HgMg4S3Se2 (space group R3m) by HSE06 -> calculated energy band gap 1.8 eV
MoP (space group P63/mmc), started as NiAs type by LDA (VWN) (remark: doubtful: it includes the strain energy of another functional's geometry) -> ΔE relative to the WC-type structure 57.72 meV/atom
MnCo2Ge (space group Fm-3m) by WC -> electronic DOS in a window of about ±0.2 eV centered on the Fermi energy 0.315 states/eV per atom, mean Fermi velocity ⟨vF⟩ 5.121 10⁵ m/s, spin polarization P close to the Fermi level 98.12 %, maximum atom-resolved spin moment 2.920 Bohr magnetons; vs measured: ordered moment 3.61 μB (for Mn, spin moment, neutron scattering)
LiMnOS (space group R3m), at 8 GPa by PET-OMat-S (machine-learned potential) -> volume per atom 12 A^3/atom
Mg6SnSb (space group Amm2, no. 38) by rSCAN (remark: doubtful: it includes the strain energy of another functional's geometry) -> E_f -0.1 eV atom⁻¹
GeSe2 (space group Pa-3, no. 205) by LDA (remark: doubtful: it includes the strain energy of another functional's geometry) -> E_f -0.1 eV atom⁻¹; vs measured: GeSe2 (phase not stated): formation enthalpy -90 kJ/mol (298 K)
Li2CoCl4 (space group Cmmm), +1.6% uniaxial strain along [100] by PET-OMat-S (machine-learned potential) -> volume per atom 20 A^3/atom
InAlO3 (space group R32, no. 155) by PET-MAD-S 1.6 (machine-learned potential) -> volume per atom 11 A^3/atom
HfZrSn2Se8 (space group C2, no. 5) by HSE06@PBE (remark: doubtful: the step to a band edge, which was taken from another method's bands, may not hold here) -> calculated energy band gap 1.7 eV
SnGeSe2, atomically thin sheet, +2% in-plane biaxial strain by PBEsol+SOC -> calculated minimum direct band gap 1.021 eV
ZnTe (space group P63mc), -0.75% uniaxial strain along [11-20] by PBEsol -> average transverse strain 0.211 %
MoPI (space group P-6m2, no. 187) by r²SCAN+rVV10 -> electronic DOS in a window of about ±0.2 eV centered on the Fermi energy 0.529 states/eV per atom, spin polarization P close to the Fermi level 45.95 %, maximum atom-resolved spin moment 1.678 Bohr magnetons
wurtzite InSb (space group P63mc) by SevenNet-0 (machine-learned potential) -> volume per atom 37 A^3/atom; vs measured: InSb (F-43m): volume 33.85 Å³/atom (diffraction)
Zr4GeO10 (space group Immm, no. 71) by r²SCAN -> calculated energy band gap 1.8 eV
MoWO5 (space group I4mm, no. 107) by r²SCAN (remark: doubtful: it includes the strain energy of another functional's geometry) -> E_f -2.0 eV atom⁻¹
Ti2NbMoSi4 (space group Pmm2) by PET-OMAD-S (machine-learned potential) -> lowest ω_opt(Γ) (< 0 if imaginary) 127.2 cm⁻¹
K2CoI4 (space group P21/m, no. 11), (001) in-plane biaxial strain of +1.6% by PBEsol -> net spin moment 0.4 μB/atom
zinc-blende CdS (space group F-43m, no. 216), pressure: 1 GPa by GW (G₀W₀@PBE) -> calculated minimum direct band gap 1.972 eV; vs measured: CdS (zincblende, F-43m) at ambient pressure: band gap 2.4 eV (300 K, direct)
B2NAs (space group P3m1, no. 156) by PBEsol (remark: without LO-TO splitting) -> highest optical phonon frequency at Γ 950 cm⁻¹
LiLaW2O8 (space group I-4, no. 82), -3% biaxial (001) strain at constant perpendicular cell length by PBEsol -> average distance from each atom to its closest neighbor 1.897 Å, shortest W–X distance (X in the first shell) 1.796 Å, distance from tungsten to the furthest atom in its first coordination sphere 1.799 Å
TiNbS4 (space group Cmmm, no. 65) by MACE-MPA-0 (machine-learned potential) (remark: without LO-TO splitting) -> highest optical phonon frequency at Γ 361 cm⁻¹
GeSi9 (space group I-4) by GFN1-xTB (tight binding) -> calculated energy band gap 0.5 eV
EuH2 (space group Pnma, no. 62) by PBEsol -> distance from hydrogen to the furthest atom in its first coordination sphere 2.905 Å
Ba2PbSnO6 (space group P4/mmm) by SevenNet-l3i5 (machine-learned potential) -> elastic constant C44 67.29 GPa, Poisson's ratio (Voigt–Reuss–Hill average) 0.247, longitudinal sound velocity vl (polycrystalline) 5.418 km/s, polycrystalline transverse sound velocity 3.139 km/s, elastic-constant Debye temperature TD 414.6 K